First-principles data

Formula & Symmetry & Case & Theory & Remark & Calculated bandgap [eV] & experimental value \\
\hline
ruthenium cobalt nickel silicide (RuCo$_3$NiSi$_{10}$) & Cm & -2% uniaxial strain along [010] & r²SCAN & - & 0.00 & - \\
Sb3AsSe3 & R3m & - & HSE & - & 1.28 & - \\
ordered Ge$_{0.75}$Si$_{0.25}$O$_2$ & C2 & +2% biaxial strain in the (001) plane, other dimensions held & GLLB-SC & - & 6.88 & - \\
sodium silver chloride (NaAgCl$_2$) & P4/mmm & - & revPBE & - & 1.52 & - \\
copper oxide (CuO) & Fm$\bar{3}$m & on the lattice of NiO & DFT-LDA & - & 0.00 & - \\
cubic PbZrO3 & Pm-3m & - & GGA-PBEsol & - & 2.34 & - \\
In$_2$AlAsSb$_2$ & P3m1 & on the lattice of In2GaAsSb2 & r²SCAN+D3(BJ) & - & 0.00 & - \\
tungsten molybdenum sulfide (W$_2$MoS$_6$) & - & two-dimensional structure & rVV10 & - & 1.87 & - \\
ordered GeS$_{0.375}$Se$_{0.625}$ & C2/m & - & PW91 & doubtful: so small a gap may close between the k-points & 0.08 & - \\
scandium indium oxide (ScIn$_3$O$_6$) & R3 & +1% uniaxial strain along [11-20] & GGA-PBEsol & - & 2.22 & - \\
indium nitride (InN) & - & +0.8% uniaxial strain along [0001] & HSEsol & - & 0.64 & unstrained InN (wurtzite, P63mc): band gap = 0.7 eV (298 K, approximate) \\
Hf$_2$ZrCN$_2$ & Imm2 & +1% biaxial strain in the (001) plane & GGA-PBEsol & - & 0.00 & - \\
cadmium zinc telluride (Cd$_2$ZnTe$_3$) & I$\bar{4}$m2 & -3% uniaxial strain along [001], other dimensions held & HSE06@PBE & - & 1.73 & - \\
3R-MoSSe & R3m & - & LDA (VWN) & - & 0.61 & MoSSe (Janus 1H monolayer, P3m1): optical gap = 1.75 eV (monolayer, 77 K, photoluminescence) \\
ordered In$_{1.5}$Ga$_{0.5}$O$_3$ & R3 & - & HSE06@PBE & - & 2.62 & - \\
ordered Ta$_{0.5}$Nb$_{0.5}$C & P$\bar{6}$ & - & WC & - & 0.00 & - \\
Li$_2$NiIn intermetallic & F$\bar{4}$3m & +2.4% biaxial strain in the (111) plane & GGA-PBE & - & 0.00 & - \\
barium zirconium titanium oxide (Ba$_2$ZrTiO$_6$) & Fm$\bar{3}$m & +1.5% uniaxial strain along [110], other dimensions held & PBE0+D3(BJ) & - & 4.58 & unstrained Ba2ZrTiO6 (alloy, Pm-3m): band gap = 3.3 eV (diffuse reflectance) \\
nickel aluminum oxide (Ni$_2$AlO$_4$) & Fd$\bar{3}$m & - & HSE & - & 0.00 & - \\
Ta$_3$NbWMo$_3$ intermetallic & Cmm2 & +1% biaxial strain in the (001) plane & GGA-PBE & - & 0.00 & - \\
SbTe4 & P4/mcc & - & HSEsol & - & 0.00 & - \\
HfGeSi$_2$O$_8$ & Imm2 & +2% biaxial strain in the (001) plane & HSE06@PBE & - & 4.46 & - \\
Ag2InSn & P4/mmm & +2% biaxial strain in the (001) plane & GGA-PBEsol & - & 0.00 & - \\
SnGeSiO$_6$ & P2 & - & r²SCAN0 & - & 5.66 & - \\